First-principles data

| compound | space group | system | theory | remark | result | lab value |
|---|---|---|---|---|---|---|
| BeCdZnSe<sub>3</sub> (11-20) | No. 156 | 4.0 Å film | PBEsol | - | surface formation energy 0.3 J/m2 | - |
| tin(IV) sulfide | No. 122 | - | LDA | - | average volume per atom 25 Å3/atom | - |
| ordered WSe<sub>1.5</sub>Te<sub>0.5</sub> | No. 164 | substitutional Cl impurity at the Se site (site 1 of 3), 1 in 18 | PET-OMat-S (machine-learned potential) | doubtful: it includes the strain energy of another functional's geometry | energy of substitution 0.6 eV | - |
| rock salt gadolinium mononitride (001) | - | 5.0 Å film | PBE | - | density of states within about 0.2 eV of the Fermi energy 0.019 states/eV per atom; maximum local spin moment 6.791 Bohr magnetons | - |
| ordered BaI<sub>1.25</sub>Cl<sub>0.75</sub> | No. 6 | - | LDA | - | transverse sound velocity v<sub>t</sub> of the polycrystalline aggregate 1.563 km/s; θ<sub>D</sub> from the mean sound velocity 159.7 K | - |
| Y5Ru2 | C2/c | (001) surface, 3.6 Å film | PET-OMat-S (machine-learned potential) | - | surface formation energy 1.1 J/m2 | - |
| Mo<sub>2</sub>S<sub>2</sub>SeTe | No. 8 | sheet, 1 layer | LDA | doubtful | electron affinity (EA) 3.7 eV | - |
| ordered Sn<sub>0.5</sub>Si<sub>0.5</sub>O<sub>2</sub> | No. 20 | - | PBE | - | formation energy per atom -2.0 eV/atom | - |
| TaSnS4 | P2/m | - | PBE+D3(BJ) | - | formation energy per atom -0.8 eV/atom | - |
| stishovite (silicon dioxide) | - | - | PBEsol | - | computed bandgap energy 4.8 eV | optical gap 8.75 eV (single crystal, 290 K, optical absorption threshold) |
| Fe2Co | Fmmm | (010) surface, 6.0 Å film | EAM (force field) | - | surface formation energy 1.7 J/m2 | - |
| yttrium nickelate | No. 62 | - | PBE | - | length of lattice vector a 5.556 Å; b 7.463 Å; lattice parameter c 5.194 Å | - |
| K2MgZnF6 | Fm-3m | - | PBE | - | static k value 8 | - |
| Y<sub>2</sub>ClF (11-20) | No. 160 | 5.5 Å film | PBE | doubtful: the gap is so narrow that the bands may be crossed or inverted | computed bandgap energy 0.1 eV | - |
| KBe<sub>2</sub>BO<sub>3</sub>F<sub>2</sub> | No. 155 | substitutional Si impurity at the B site, 1 in 4 | r2SCAN | - | total magnetic moment per cell 1 Bohr magnetons; maximum local spin moment 0.268 Bohr magnetons | - |
| TiNb<sub>2</sub>CN<sub>2</sub> (10-10) | No. 164 | 10.7 Å film | PBE | - | density of states within about 0.2 eV of the Fermi energy 0.419 states/eV per atom | - |
| K2NaGaAs2 | C2/c | Hg substituting for Ga, 1 in 4 | r2SCAN | - | length of lattice vector a 9.466 Å; b 15.00 Å; lattice parameter c 6.681 Å; mean distance between the dopant and its 4 nearest neighbours 2.746 Å; lattice volume change on a per-atom basis 1.671 % | - |
| Ge3Si5 | Cm | - | PBE | doubtful: the gap is so narrow that the bands may be crossed or inverted | computed bandgap energy 0.1 eV | - |
| AuCdSb | F-43m | - | LDA | - | density of states within about 0.2 eV of the Fermi energy 0.272 states/eV per atom; mean magnitude of the group velocity on the Fermi surface 9.416 10⁵ m/s | - |
| tellurium (100) | No. 65 | 9.0 Å film | PBEsol | doubtful | work function Φ 4.7 eV | Te (P3121): work function 4.8 eV (approximate value) |
| GaAlO<sub>3</sub> (0001) | No. 148 | 13.3 Å film | HSE06@PBE | - | valence band maximum below the vacuum level 7.9 eV | - |
| ordered AlP<sub>0.25</sub>As<sub>0.75</sub> | No. 8 | neutral P on the As site (site 2 of 4), 32-atom cell, from the pure elements | MACE-MPA-0 (machine-learned potential) | - | defect formation enthalpy ΔH<sub>f</sub> -0.2 eV | - |
| hafnium dioxide (001) | No. 61 | 5.1 Å film | PBE0@PBE | - | computed minimum direct band gap 5.754 eV | bulk HfO2 (monoclinic, P21/c): smallest direct gap 5.61 eV (powder, 300 K, diffuse reflectance) |
| rock salt rubidium hydride (110) | - | 12.6 Å film | PBE | - | computed bandgap energy 2.3 eV | bulk RbH (Fm-3m): band gap 4.91 eV (powder, optical transmission) |